According to r2SCAN, cubic Rh (rhodium) (Fm-3m) (at 10 GPa) has a lattice constant a of 3.763 Å, a mass density of 12.82 g/cm³, an average nearest-neighbor distance ⟨dNN⟩ of 2.661 Å, a minimum first-shell distance around Rh of 2.661 Å, a longest Rh–X distance (X = first-shell neighbor) of 2.661 Å and a relative change in volume ΔV/V0 of -3.215 %. As measured, Rh (cF4, Fm-3m) at ambient pressure has a = 3.804 Å. As measured, Rh (cubic, Fm-3m) at ambient pressure has a density of 12.4 g/cm³.
At the PBEsol level, CuAgAl2Se4 (I-4) shows a lattice constant a of 5.722 Å, a lattice parameter c of 11.11 Å, a mass density of 4.944 g/cm³, an average nearest-neighbor distance ⟨dNN⟩ of 2.431 Å, a minimum first-shell distance around Cu of 2.414 Å and a longest Cu–X distance (X = first-shell neighbor) of 2.414 Å.
At the r2SCAN level, MgCo6Ge6 (P6/mmm) shows a lattice constant a of 5.018 Å, a lattice parameter c of 7.608 Å, a mass density of 8.143 g/cm³, an average nearest-neighbor distance ⟨dNN⟩ of 2.417 Å, a minimum first-shell distance around Mg of 2.565 Å and a longest Mg–X distance (X = first-shell neighbor) of 3.149 Å. As measured, it has a = 5.071, c = 7.745 Å (diffraction).
According to rev-vdW-DF2, Al3B5N8 (Pmm2) (at 3 GPa) has a lattice constant a of 2.698 Å, a lattice parameter b of 5.912 Å, a lattice parameter c of 9.686 Å, a mass density of 2.655 g/cm³, an average nearest-neighbor distance ⟨dNN⟩ of 1.523 Å and a minimum first-shell distance around N of 1.382 Å.
At the PBE level, Ga2PAs (P3m1) shows a lattice constant a of 3.964 Å, a lattice parameter c of 6.536 Å, a mass density of 4.580 g/cm³ and an average nearest-neighbor distance ⟨dNN⟩ of 2.414 Å.
At the PBE level, Y2CoAl8 (P4/mmm) (at 10 GPa) shows a lattice constant a of 4.084 Å, a lattice parameter c of 10.83 Å, a mass density of 4.161 g/cm³, an average nearest-neighbor distance ⟨dNN⟩ of 2.668 Å, a minimum first-shell distance around Al of 2.404 Å and a longest Al–X distance (X = first-shell neighbor) of 2.920 Å.
According to PBE, rhombohedral lanthanum bismuth aluminum oxide LaBiAl2O6 (R32) has a lattice constant a of 5.419 Å, a lattice parameter c of 13.15 Å, a mass density of 7.414 g/cm³ and an average nearest-neighbor distance ⟨dNN⟩ of 2.030 Å.
According to r2SCAN, Ba6SiGeO10 (I-42m) (-1% biaxial strain in the (110) plane) has a lattice constant a of 7.305 Å, a lattice parameter c of 11.34 Å, a mass density of 5.951 g/cm³, an average nearest-neighbor distance ⟨dNN⟩ of 2.130 Å, a minimum first-shell distance around Si of 1.643 Å and a longest Si–X distance (X = first-shell neighbor) of 1.646 Å.
According to PBEsol, rhombohedral tantalum niobium carbide TaNb2C3 (R32) (uniaxial [0001] strain of +3%) has a lattice constant a of 5.211 Å, a lattice parameter c of 8.836 Å, a mass density of 9.657 g/cm³, an average nearest-neighbor distance ⟨dNN⟩ of 2.274 Å, a minimum first-shell distance around Nb of 2.273 Å and a longest Nb–X distance (X = first-shell neighbor) of 2.284 Å.
According to PBE+D3(BJ), trigonal NbAsBr (P3m1) has a lattice constant a of 3.428 Å, a lattice parameter c of 6.211 Å, a mass density of 6.508 g/cm³ and an average nearest-neighbor distance ⟨dNN⟩ of 2.616 Å.
At the PBEsol level, orthorhombic zirconium titanium tantalum silicide ZrTi2TaSi4 (Pmmm) (at 16 GPa) shows a lattice constant a of 3.554 Å, a lattice parameter b of 4.236 Å, a lattice parameter c of 7.441 Å, a mass density of 7.120 g/cm³, an average nearest-neighbor distance ⟨dNN⟩ of 2.541 Å and an average distance from the Zr site to its 12 nearest neighbors of 2.760 Å.
According to PBE+U, monoclinic MnV2O6 (manganese metavanadate) (C2/c) has a lattice constant a of 10.34 Å, a lattice parameter b of 9.355 Å, a lattice parameter c of 5.960 Å and a conventional-cell β of 110.8 °.
At the PBEsol level, hexagonal ordered FeSn0.5Si0.5 (P-6m2) (at 3 GPa) shows a lattice constant a of 5.078 Å, a lattice parameter c of 7.735 Å, a mass density of 7.456 g/cm³, an average nearest-neighbor distance ⟨dNN⟩ of 2.398 Å, a minimum first-shell distance around Fe of 2.332 Å and a longest Fe–X distance (X = first-shell neighbor) of 2.599 Å.
According to PBE, rhombohedral Al7As4Sb3 (R3m) (ε_biax = +0.5% in the (0001) plane) has a lattice constant a of 4.225 Å, a lattice parameter c of 71.98 Å, a mass density of 3.823 g/cm³, an average nearest-neighbor distance ⟨dNN⟩ of 2.539 Å, a minimum first-shell distance around Al of 2.487 Å and a longest Al–X distance (X = first-shell neighbor) of 2.685 Å.
At the PBE level, rhombohedral gallium aluminum phosphide Ga4Al3P7 (R3m) (R3m ordering, 29% unlike pairs) shows a lattice constant a of 3.893 Å, a lattice parameter c of 66.73 Å, a mass density of 3.280 g/cm³ and an average nearest-neighbor distance ⟨dNN⟩ of 2.382 Å.
At the PBE level, monoclinic Li2CuTeS3I (Cm) (ε_biax = +1% in the (010) plane) shows a lattice constant a of 8.873 Å, a lattice parameter b of 7.586 Å, a mass density of 3.612 g/cm³, an average nearest-neighbor distance ⟨dNN⟩ of 2.423 Å, a minimum first-shell distance around Li of 2.518 Å and a longest Li–X distance (X = first-shell neighbor) of 2.665 Å.